First-principles data

We ran r2SCAN on monoclinic FeIr2Mg2 [C2/m] and found that its bulk modulus is 146 GPa.

We ran r2SCAN on hexagonal Nb3O6Sr [P63/mcm] and found that its bulk modulus is 132 GPa.

We ran HSE06 on orthorhombic BeN2Ti [Pnma] and found that its calculated band gap is 2.33 eV.

We ran r2SCAN on trigonal AgScTe6TiZr [P312] and found that its volume is 30.1 Å³ per atom.

We ran r2SCAN on Hf2SnO6 [Pbcn] and found that its formation energy is -3.12 eV per atom.

When hexagonal N9NaY6Zr2 [P-6m2] is calculated with r2SCAN, the density is 5.64 g/cm³, the energy above competing phases is 58 meV/atom and the cohesive energy is 6.24 eV/atom.

When monoclinic AlLu6O18Sc5 [Cm] is calculated with r2SCAN0, the density is 7.03 g/cm³ and the energy above competing phases is 51 meV/atom.

When rhombohedral InMgNiO6Rh [R3] is calculated with r2SCAN, the calculated least direct gap is 0.72 eV.

We ran r2SCAN on triclinic MnNaO8W2 [P-1] and found that its formation energy is -2.29 eV per atom.

When tetragonal LaNdO6W [I41cd] is calculated with r2SCAN, the formation energy is -3.23 eV per atom.

When H at an interstitial site in tetragonal C2TiW [I41/amd] is calculated with r2SCAN, the binding energy of one added H atom is -1.75 eV, the volume that one added H atom takes up is 4.1 Å³ and the change of the cell's net moment with one H atom added is 0.00 μB.

We ran r2SCAN+rVV10 on Ru4Ir6Sb11Te9 [P1] and found that its formation energy is -0.41 eV per atom.

When monoclinic AlCdNaP2 [P2/m] is calculated with r2SCAN, the volume is 21.3 Å³ per atom.

We ran r2SCAN on Mn2Co3Pd7 [P-3m1] and found that its formation energy is -0.14 eV per atom.

In experiments on Ba3N (P63/mcm), the band gap is 0 eV (metallic, no gap). We ran r2SCAN on Ba3N [P6322] and found that its calculated band gap is 0.00 eV.

We ran r2SCAN on CsNaWOF6 [Cmc21] and found that its calculated band gap is 5.40 eV.